Simulation summary

compound & symmetry & case & functional & remark & result & experiment \\
\hline
hexagonal K3Bi & P63/mmc & (0001) surface, 21.7 Å film & HSE06 & - & mean distance to the nearest neighbour 3.615 Å; distance between the film's outermost nuclei 20.07 Å; shortest distance between two atoms 3.573 Å & - \\
triclinic Sn₄GeSi₇ & P1 & Al_{Sn} (site 2 of 4), 1-in-12 replacement & MACE-MPA-0 (machine-learned potential) & - & substitution energy -0.2 eV & - \\
orthorhombic GaAl₂BAs₄ & Pmm2 & Ge_{Ga}, 1-in-4 replacement & LDA & doubtful: it includes the strain energy of another functional's geometry & substitution energy 1.3 eV & - \\
tetragonal ZrPd₂Au & I4/mmm & Cu_{Pd}, 1-in-16 replacement & r2SCAN & - & density of states within about 0.4 eV of the Fermi level 0.346 states/eV per atom & - \\
monoclinic ordered In₀.₅Ga₀.₅P & Cm & neutral Inᵢ, 32-atom host supercell, chemical potentials taken from the elemental phases & r2SCAN & - & defect formation energy 4.2 eV & - \\
akimotoite (MgSiO3) & R-3 & Re substituting for Si, 1 in 8 & PBEsol & - & net spin moment of the cell 3 μB & - \\
rhombohedral Sn₂Si₄CGe₅ & R3 & - & PET-OMat-S (machine-learned potential) & - & energy of formation 0.2 eV per atom & - \\
cubic Hf₃ZrN & Pm3̄m & O_{N}, 1-in-8 replacement & HSE06 & - & density of states within about 0.4 eV of the Fermi level 0.685 states/eV per atom & - \\
cubic CdO & Pm3̄n & - & BLYP & - & energy of formation -1.1 eV per atom & CdO (fcc, Fm-3m): formation enthalpy = -258.2 kJ/mol (298 K) \\
tetragonal Hg₃STe₂ & I4̄m2 & (100)-oriented surface, slab thickness = 8.9 Å & HSE06 & - & electron affinity 4.4 eV & - \\
Bi4Si3O12 & I-43d & Cd substituting for Si, 1 in 6 & HSE06 & - & calculated widest gap near the Fermi level 4.184 eV; calculated gap between filled and empty levels 0.359 eV; net spin moment of the cell 2 μB; largest spin moment on one atom 0.160 μB & undoped Bi4Si3O12 (I-43d): optical gap = 4.35 eV (single crystal, transmission cut-off wavelength) \\
MnNiSe2 & P-3m1 & (10-10) surface, 9.4 Å film & r2SCAN+rVV10 & - & net moment 1.6 μB per atom & - \\
tetragonal ordered Cd₀.₇₅Zn₀.₂₅S & P4̄m2 & In_{Cd} (site 2 of 2), 1-in-12 replacement & r2SCAN & - & lattice constant a 4.063 Å; lattice constant c 11.67 Å; mean distance from the doped site to its 4 nearest neighbours 2.559 Å; change in volume per atom 1.110 % & - \\
tetragonal Mg₂NbRh₄In & P4/mmm & neutral Vac_{Nb}, 32-atom host supercell, chemical potentials taken from the elemental phases & HSE06 & doubtful: it includes the strain energy of another functional's geometry & defect formation energy 3.4 eV & - \\
rhombohedral VSnO₂ & R3̄m & Pb_{Sn}, Pb doping level: 25% & r2SCAN & doubtful & change in volume per atom 2.059 % & - \\
tetragonal SrZn₂Al₆ & P4/mmm & K_{Sr}, 1-in-4 replacement & PBEsol & - & lattice constant a 4.091 Å; lattice constant c 9.876 Å; mean distance from the doped site to its 16 nearest neighbours 3.377 Å; change in volume per atom 0.353 % & - \\
orthorhombic Mg₂AgAuO₄ & Cmmm & - & revTPSS & - & density of states within about 0.4 eV of the Fermi level 0.292 states/eV per atom & - \\
rhombohedral FePd₃ & R3̄m & (112̄0)-oriented surface, slab thickness = 4.1 Å & r2SCAN & - & work function 4.5 eV & - \\
monoclinic SnGe₁₁ & Pm & neutral Oᵢ, Sn-rich limit, 24-atom supercell & r2SCAN & - & defect formation energy -1.5 eV & - \\
rhombohedral In₂Ga₂STe₃ & R3m & neutral Ga_{Te} (next to 6 Ga), 32-site supercell & HSEsol & - & density of states within about 0.4 eV of the Fermi level 0.307 states/eV per atom & - \\
orthorhombic CrNiP & Pnma & (001)-oriented surface, slab thickness = 6.7 Å & PBEsol & not the ground state & surface energy 2.2 J/m² & - \\
double perovskite MgLa₂PtO₆ & - & (010)-oriented surface, slab thickness = 8.5 Å & r2SCAN & - & ionization potential 5.3 eV & - \\
tetragonal LaPd₄In₂ & I4/mmm & - & MACE-MPA-0 (machine-learned potential) & - & volume 20 Å³ per atom & - \\
MgTi2Pd9 & P4/mmm & neutral Pd vacancy (site 3 of 4), 48-atom cell, from the pure elements & r2SCAN+SOC & doubtful: it includes the strain energy of another functional's geometry & defect formation energy 1.8 eV & - \\